First-principles data

1. Au<sub>2</sub>ZnGeTe<sub>4</sub> (I-42m, tetragonal): r²SCAN formation energy -0.14 eV/atom
2. AlBP<sub>2</sub> (Pmn2<sub>1</sub>, orthorhombic), +0.8% strain applied along the [001] axis: DFT-LDA strain energy per atom 0.640 meV per atom, σ (uniaxial, tension positive) 1.708 GPa
3. Tl<sub>7</sub>InS<sub>4</sub> (P3m1, trigonal): HSE calculated bandgap energy 0.74 eV
4. Be<sub>2</sub>Zn<sub>3</sub>S<sub>5</sub> (R3m, rhombohedral): PET-MAD-S 1.6 (machine-learned potential) elastic tensor component C<sub>44</sub> 37.43 GPa, Poisson's ratio (Voigt–Reuss–Hill average) 0.278, longitudinal sound speed in the polycrystalline material 6.264 km s⁻¹, transverse acoustic velocity v<sub>T</sub> in polycrystalline form 3.471 km s⁻¹, elastic-constant Debye temperature T<sub>D</sub> 443.3 K
5. Sc<sub>5</sub>AlN<sub>6</sub> (Cmmm, orthorhombic): r²SCAN electron effective mass 0.26 m₀
6. scheelite scandium vanadate, under biaxial strain of +1.5% in the (001) plane: evGW0@r²SCAN calculated direct gap E<sub>g</sub>,dir 4.527 eV [experiment: unstrained ScVO4 (I41/amd): optical gap = 3.49 eV (77 K, lowest band of the luminescence excitation spectrum)]
7. SnZr<sub>2</sub>Se<sub>3</sub>Te<sub>3</sub> (Cm, monoclinic): BEEF-vdW mean atomic volume 31.7 Å3/atom
8. ScAgCd<sub>2</sub> (Fm-3m, cubic), under biaxial strain of -0.8% in the (111) plane: r²SCAN minimum optical phonon frequency ω<sub>min</sub> at the Γ point (imaginary modes negative) 103.2 cm^-1